Computed values

HSE gives tetragonal scheelite bismuth vanadium tetraoxide a computed largest eigenvalue gap in the neighborhood of the Fermi level of 3.291 eV and a computed HOMO-LUMO gap of 3.291 eV.

DD-RSH-CAM predicts that In substituting for Ti in Rb2TiBr6 (space group Fm-3m) (1 in 4) has a computed largest eigenvalue gap in the neighborhood of the Fermi level of 2.885 eV and a highest spin moment of any atom of 0.088 μB.

HSE predicts that Zn_In (site 2 of 3) in In5GaN6 (space group P2, no. 3) (1 in 10) has a computed largest eigenvalue gap in the neighborhood of the Fermi level of 0.752 eV and a computed HOMO-LUMO gap of 0.000 eV.

rVV10 predicts that neutral Se_i in Sn3Ge3Se2Te4 (space group P1, no. 1) (24-atom cell) has a computed largest eigenvalue gap in the neighborhood of the Fermi level of 0.252 eV and a computed HOMO-LUMO gap of 0.252 eV.

r²SCAN predicts that C_S (site 8 of 8) in zinc monosulfide (space group P3m1, no. 156) (1 in 24) (remark: doubtful: the moment doesn't fit the electron count, so bands are partly filled on this k-mesh) has a computed largest eigenvalue gap in the neighborhood of the Fermi level of 2.003 eV and a computed HOMO-LUMO gap of 0.000 eV. When undoped ZnS (phase not stated) is measured, the band gap is 3.66 eV (300 K).

MS-PBEl gives neutral Va_O (site 2 of 4) in AsNbO4 (space group Pc, no. 7) (24-atom cell) a computed largest eigenvalue gap in the neighborhood of the Fermi level of 1.452 eV and a computed HOMO-LUMO gap of 0.848 eV.

WC gives Sc2CdSe4 (space group I4_1/amd, no. 141) a computed largest eigenvalue gap in the neighborhood of the Fermi level of 0.335 eV and a computed HOMO-LUMO gap of 0.335 eV.

RS-DDH gives wolframite-type MgWO4 (space group P2/c) a computed largest eigenvalue gap in the neighborhood of the Fermi level of 5.591 eV and a computed HOMO-LUMO gap of 5.591 eV. In experiments on it, the band gap is 4.06 eV (wolframite, monoclinic).

HSE gives Si_P (4-fold site) in RbKAuP (space group Amm2, no. 38) (1 in 8) a computed largest eigenvalue gap in the neighborhood of the Fermi level of 0.720 eV, a computed HOMO-LUMO gap of 0.720 eV, a cell spin magnetic moment of 1 μB and a highest spin moment of any atom of 0.201 μB.

HSE06+D3(BJ) gives a neutral I vacancy (site 1 of 2) in NbOBrI2 (space group C2) (30-atom cell) (remark: doubtful) a computed largest eigenvalue gap in the neighborhood of the Fermi level of 1.036 eV.

GW (G0W0@PBEsol) gives ordered PbS0.2Se0.6Te0.2 (space group Cm, no. 8) a computed largest eigenvalue gap in the neighborhood of the Fermi level of 0.631 eV and a computed HOMO-LUMO gap of 0.631 eV.

GGA-PBEsol gives As_O (site 4 of 4) in La3InO6 (space group Cmc2_1, no. 36) (1 in 24) (remark: doubtful) a computed largest eigenvalue gap in the neighborhood of the Fermi level of 0.931 eV.

HSE gives neutral Pt_Pd in PtPdS4 (space group P2_1/c, no. 14) (24-atom cell) a computed largest eigenvalue gap in the neighborhood of the Fermi level of 1.298 eV and a computed HOMO-LUMO gap of 1.298 eV.

r2SCAN+rVV10 predicts that ilmenite cadmium metastannate has a computed largest eigenvalue gap in the neighborhood of the Fermi level of 1.688 eV and a computed HOMO-LUMO gap of 1.688 eV. When it is measured, the band gap is 3.07 eV (ilmenite).

HSE predicts that Ge substituting for P in BaThP2O8 (space group C2/c) (1 in 8) has a computed largest eigenvalue gap in the neighborhood of the Fermi level of 5.016 eV, a computed HOMO-LUMO gap of 2.248 eV, a cell spin magnetic moment of 1 μB and a highest spin moment of any atom of 0.697 μB.

PBE0 predicts that ordered In0.8Ga0.2As0.8Sb0.2 (space group Imm2, no. 44) has a computed largest eigenvalue gap in the neighborhood of the Fermi level of 0.642 eV and a computed HOMO-LUMO gap of 0.642 eV.

r²SCAN predicts that S_I in a sheet of CaTlTeI (1 in 9) has a computed largest eigenvalue gap in the neighborhood of the Fermi level of 2.490 eV and a computed HOMO-LUMO gap of 0.250 eV.

HSE predicts that a neutral S-on-Se antisite (next to 4 Zn) in Mg2Zn4S3Se3 (space group Cm) (48-atom cell) has a computed largest eigenvalue gap in the neighborhood of the Fermi level of 2.904 eV and a computed HOMO-LUMO gap of 2.904 eV.

optB88-vdW gives ordered Sc0.25In0.5Al0.25N (space group R3m, no. 160) a computed largest eigenvalue gap in the neighborhood of the Fermi level of 1.577 eV and a computed HOMO-LUMO gap of 1.577 eV.

GW (G0W0@r2SCAN) predicts that Se_Cl (site 1 of 3) in CsCaMnCl6 (space group C2, no. 5) (1 in 18) (remark: doubtful) has a computed largest eigenvalue gap in the neighborhood of the Fermi level of 1.711 eV.

LDA gives In substituting for Ga (site 1 of 2) in GaAlBAs3 (space group Pm) (1 in 4) a computed largest eigenvalue gap in the neighborhood of the Fermi level of 0.384 eV and a computed HOMO-LUMO gap of 0.384 eV.

HSE predicts that Ta_Mo in molybdenum trichloride oxide (space group P2_1/c, no. 14) (1 in 8) has a computed largest eigenvalue gap in the neighborhood of the Fermi level of 2.574 eV, a computed HOMO-LUMO gap of 2.574 eV, a cell spin magnetic moment of 7 μB and a highest spin moment of any atom of 0.470 μB.

HSE12 gives neutral Cd_i in ordered Cd0.6Hg0.4Te (space group Cm, no. 8) (30-atom cell) a computed largest eigenvalue gap in the neighborhood of the Fermi level of 0.842 eV and a computed HOMO-LUMO gap of 0.842 eV.

HSE gives neutral Au_S in CsAu3S2 (space group P-3m1, no. 164) (36-atom cell) a computed largest eigenvalue gap in the neighborhood of the Fermi level of 1.891 eV and a computed HOMO-LUMO gap of 0.000 eV.